Computed values

- Sc3Ge2Cl in P-3m1, #164: AM05 energy of formation -0.93 eV/atom
- HgZnS2 in P3m1, #156, constrained to the CdHgS2 lattice: PET-OMat-S (machine-learned potential) elastic constant C44 19.76 GPa, Poisson's ratio (Hill average) 0.239, longitudinal speed of sound in a polycrystal 3.321 km/s, transverse speed of sound in a polycrystal 1.945 km/s, elastic Debye temperature 215.1 K
- SnMo3Se8, 2D slab: LDA (remark: doubtful: it includes the strain energy of another functional's geometry) energy of formation -0.36 eV/atom
- GaCuAsCl in R3m, #160: RPBE+D3 (remark: doubtful) density of states within about 0.2 eV of the Fermi level 0.439 states/eV per atom
- ReMoSSe3 in P3m1, #156, 2 GPa: SCAN density of states within about 0.2 eV of the Fermi level 0.479 states/eV per atom
- cubic strontium titanate: HSE06 calculated band gap 3.30 eV; vs measured: band gap 3.3 eV (perovskite)
- YNa2Te2F in Cmmm, #65: PBEsol lattice constant a 8.283 Å, lattice constant b 9.046 Å, lattice constant c 4.459 Å, density 4.066 g/cm³, mean distance to the nearest neighbour 2.705 Å
- MoTe2 (molybdenum ditelluride), 2D slab, +0.5% in-plane biaxial strain: HSE06 electron affinity 3.75 eV
- Sn4AgAuPd4 in Pm, #6, under +3% shear between [100] and [010]: r2SCAN density of states within about 0.2 eV of the Fermi level 0.327 states/eV per atom, energy relative to the unstrained cell 0.943 meV/atom, shear stress 0.551 GPa
- YAlO3 (yttrium orthoaluminate) in R-3, #148: GLLB-SC calculated smallest direct gap 8.624 eV
- WTe2 (tungsten ditelluride), 2D slab: r2SCAN work function 4.58 eV
- ZnCdTe2 in P3m1, #156: PBE volume 32.9 Å³/atom
- ZnHgCl4, 2D slab: r2SCAN+rVV10 calculated smallest direct gap 2.868 eV
- hexagonal NiMg2: r2SCAN density of states within about 0.4 eV of the Fermi level 0.477 states/eV per atom
- Hf2ZrSiO8 in P2, on the lattice of Hf2ZrTiO8: r2SCAN mean electron mass 1.07 m_e
- Bi2SbTe3 in P3m1, #156, ε_biax = -1% in the (0001) plane: PBE+D3(BJ) volume 32.5 Å³/atom
- SnGeSi14 in P-4m2, #115: r2SCAN hole mass (harmonic mean over directions) 0.213 m_e
- L10 FeNi in P4/mmm, #123, ε_biax = -1.2% in the (001) plane: MACE-MPA-0 (machine-learned potential) volume 11.2 Å³/atom; vs measured: unstrained FeNi (P4/mmm): volume 11.49 Å³/atom (diffraction)
- SnAl2Zr in Pmm2, #25, -2% uniaxial deformation along [100]: PET-OMat-S (machine-learned potential) energy relative to the unstrained cell 3.643 meV/atom, uniaxial stress, positive in tension -2.798 GPa
- Fe2BaP2I2 in C2/m, #12, constrained to the BaFe2P2Br2 lattice: PBEsol+U net moment 0.60 μB/atom
- BaSrHfTiO6 in Cm: PBE0 calculated band gap 4.75 eV
- BiSbS2I2 in Pmn2_1, #31: PBE+D3(BJ) longest distance from Bi to its first shell of neighbours 2.770 Å
- GeSiO4 in Cm: PBE volume 19.1 Å³/atom
- WS2 (tungsten disulfide), 2D slab, -0.75% in-plane biaxial strain: HSE06 calculated smallest direct gap 2.399 eV